{"formula": "B20 FeSi", "case": "-1% biaxial strain in the (111) plane", "xc": "DFT (LDA)", "V/N [A^3/atom]": 10}
{"formula": "Pb3HfSn2O9", "sg": "Cmmm", "xc": "MACE-MPA-0 (machine-learned potential)", "V/N [A^3/atom]": 14}
{"formula": "Na₂PtH₆", "sg": "Fm3̄m", "xc": "DFT-PBEsol", "V/N [A^3/atom]": 11}
{"formula": "w-BN", "sg": "P63mc", "experimental value": "BN (F-43m): volume = 5.91 Å³/atom (diffraction)", "xc": "PET-MAD-S 1.6+D3(BJ) (machine-learned potential)", "V/N [A^3/atom]": 6}
{"formula": "B2 RuAl", "sg": "Pm-3m", "experimental value": "volume = 13.39 Å³/atom (diffraction)", "xc": "DFT-PBE", "V/N [A^3/atom]": 14}
{"formula": "NbW₆", "sg": "Fmmm", "xc": "DFT-PBE", "V/N [A^3/atom]": 16}
{"formula": "hexagonal La₂O₃", "experimental value": "La2O3 (Ia-3): volume = 18.62 Å³/atom (diffraction)", "xc": "PET-MAD-S 1.6 (machine-learned potential)", "V/N [A^3/atom]": 16}
{"formula": "Mn2SeTe", "sg": "P-6m2", "case": "-1% biaxial strain in the (11-20) plane", "xc": "DFT-PBE", "V/N [A^3/atom]": 21}
{"formula": "Ba₃Au₂", "sg": "R3̄", "case": "+2% biaxial strain in the (0001) plane", "xc": "CHGNet 0.3.0 (machine-learned potential)", "V/N [A^3/atom]": 40}
{"formula": "KGaO2", "sg": "Fd-3m", "case": "at 5 GPa", "experimental value": "KGaO2 (Pbca) at ambient pressure: volume = 15.07 Å³/atom (diffraction)", "xc": "PET-OMAD-S (machine-learned potential)", "V/N [A^3/atom]": 17}
{"formula": "cubic SrTiO₃", "case": "-3% biaxial strain in the (111) plane", "experimental value": "unstrained SrTiO3 (Pm-3m): volume = 11.91 Å³/atom (diffraction)", "xc": "DFT (LDA)", "V/N [A^3/atom]": 11}
{"formula": "Mn₂SnS₄", "sg": "Cmmm", "case": "+1.2% biaxial strain in the (001) plane", "xc": "PET-OMat-S (machine-learned potential)", "V/N [A^3/atom]": 21}
{"formula": "GeBiSbS₄", "sg": "I4̄m2", "xc": "DFT-PBEsol", "V/N [A^3/atom]": 23}
{"formula": "SiO₂", "sg": "P6₅22", "case": "+0.75% uniaxial strain along [0001]", "experimental value": "unstrained SiO2 (P3221): volume = 12.57 Å³/atom (diffraction)", "xc": "DFT-PBE", "V/N [A^3/atom]": 18}
{"formula": "ordered Ge₀.₃Si₀.₇", "sg": "Cm", "case": "+1% biaxial strain in the (100) plane", "xc": "DFT-PBE", "V/N [A^3/atom]": 22}
{"formula": "TiSnS₄", "sg": "P3m1", "xc": "MACE-MPA-0+D3(BJ) (machine-learned potential)", "V/N [A^3/atom]": 21}
{"formula": "HfZr3N4", "sg": "Cmmm", "xc": "DFT (r2SCAN)", "V/N [A^3/atom]": 12}
{"formula": "AgAl", "sg": "P6̄m2", "case": "+1.6% biaxial strain in the (0001) plane", "experimental value": "unstrained AgAl (R-3m): volume = 17.18 Å³/atom (diffraction)", "xc": "DFT (LDA)", "V/N [A^3/atom]": 16}
{"formula": "Pb₂SnGeS₆", "sg": "Amm2", "xc": "DFT-PBEsol", "V/N [A^3/atom]": 27}
{"formula": "CuGaBTe₄", "sg": "I4̄", "xc": "DFT-PBE", "V/N [A^3/atom]": 27}
{"formula": "HfTiZr₂O₈", "sg": "P4̄2m", "xc": "PET-OMAD-S (machine-learned potential)", "V/N [A^3/atom]": 11}
{"formula": "FeCoAs₂", "sg": "Pmn2₁", "case": "+2.4% biaxial strain in the (001) plane", "xc": "PET-OMAD-S (machine-learned potential)", "V/N [A^3/atom]": 13}
{"formula": "ordered Cd₀.₅Hg₀.₅Se", "sg": "P4̄m2", "xc": "PBE+D3", "V/N [A^3/atom]": 29}
{"formula": "ordered GeSe₀.₅Te₀.₅", "sg": "Cm", "xc": "DFT-PBEsol", "V/N [A^3/atom]": 24}
{"formula": "ZrN", "sg": "P63/mmc", "case": "-3% biaxial strain in the (0001) plane", "experimental value": "unstrained ZrN (Fm-3m): volume = 11.99 Å³/atom (diffraction)", "xc": "WC", "V/N [A^3/atom]": 11}
{"formula": "Ge5Si", "sg": "I-4m2", "xc": "DFT (LDA)", "V/N [A^3/atom]": 22}
{"formula": "HfWO₅", "sg": "Pmn2₁", "case": "at 2.5 GPa", "xc": "DFT-PBE", "V/N [A^3/atom]": 14}
{"formula": "rock-salt SnTe", "sg": "Fm3̄m", "case": "+1% biaxial strain in the (001) plane", "experimental value": "unstrained SnTe (Fm-3m): volume = 31.11 Å³/atom (diffraction)", "xc": "DFT-PBE", "V/N [A^3/atom]": 34}
{"formula": "PtCd₂Zn", "sg": "P4/mmm", "xc": "DFT (LDA)", "V/N [A^3/atom]": 17}
{"formula": "SnSeTe", "sg": "P63mc", "xc": "vdW-DF-cx", "V/N [A^3/atom]": 29}
{"formula": "ZrO₂", "sg": "Pbca", "experimental value": "ZrO2 (P21/c): volume = 11.72 Å³/atom (diffraction)", "xc": "rigid-ion Morse (force field)", "V/N [A^3/atom]": 13}
{"formula": "ordered Mo₀.₅W₀.₅N", "sg": "P3m1", "case": "-1% biaxial strain in the (10-10) plane", "xc": "PET-OMAD-S (machine-learned potential)", "V/N [A^3/atom]": 10}